crystal, functional, theoretical minimum vertical band gap [eV], measured
M-carbon (C), evGW0@r²SCAN, 6.040, C (Fd-3m): smallest direct gap 7.3 eV (ultraviolet reflectance with Kramers-Kronig analysis)